Simulation summary

Calculations on Al2SeS [R3m] with PBE+rVV10L yield a theoretical band gap of 1.2 eV.
Calculations on a sheet of paraguanajuatite (bismuth(III) selenide) (number of layers: 3) with HSE03 yield a theoretical band gap of 0.7 eV. When Bi2Se3 (tetradymite-type layered, R-3m) is measured, the optical gap is 0.82 eV (few layers, film, 2 layers, optical absorption).
With PBE+U+D3(BJ), we obtain for the (110) facet of Cu4OS [P-43m] (9.6 Å thick) a theoretical band gap of 0.4 eV.
Calculations on the (100) facet of SrCu2O3 [Cmmm] (9.8 Å thick) with LDA yield a theoretical band gap of 0.0 eV.
With LDA, we obtain for the (010) facet of BAlN2 [Pmn21] (20.2 Å thick) (remark: doubtful: the gap is so narrow that the bands may be crossed or inverted) a theoretical band gap of 0.1 eV.
Calculations on a sheet of MoSSe [Pnma] (number of layers: 3) with LDA yield a theoretical band gap of 1.0 eV. Measurements on MoSSe (Janus 1H monolayer, P3m1) find an optical gap of 1.75 eV (monolayer, 77 K, photoluminescence).
Calculations on the (001) facet of rocksalt niobium monocarbide (4.4 Å thick) with PBE yield a theoretical band gap of 0.0 eV. Experiment gives bulk NbC (Fm-3m) a band gap of 0 eV (a metal, no gap).
With HSE06@PBE, we obtain for the (010) facet of hafnium orthosilicate (HfSiO4) [Cmmm] (9.8 Å thick) a theoretical band gap of 3.0 eV. In experiments on bulk HfSiO4 (amorphous), the band gap is 6.0 eV.
Calculations on the (11-20) facet of Mg2AsCl [R3m] (10.9 Å thick) with HSE06 yield a theoretical band gap of 1.4 eV.
Calculations on the (11-20) facet of InBPSb [P3m1] (7.9 Å thick) with HSE06@PBE yield a theoretical band gap of 1.3 eV.
Calculations on a (100) film of KMgBi (around 7 Å in thickness, indices relative to the ordered structure's axes, outermost K exchanged for In) with r2SCAN yield a theoretical band gap of 0.3 eV.
Calculations on In4Al2P3As3 [Cm] with RPBE yield a theoretical band gap of 0.5 eV.
Calculations on GaAl3As3Bi [R3m] with HSE06 yield a theoretical band gap of 0.2 eV.
With HSE06+D3(BJ), we obtain for a sheet of Al6TeS2Se3 a theoretical band gap of 2.7 eV.
Calculations on a sheet of NbMoSe4 [Pmma] (number of layers: 3) with r2SCAN+D3(BJ)-ATM yield a theoretical band gap of 0.0 eV.
Calculations on ordered BiSbS1.5Te1.5 [Cm] with HSE06 yield a theoretical band gap of 0.3 eV.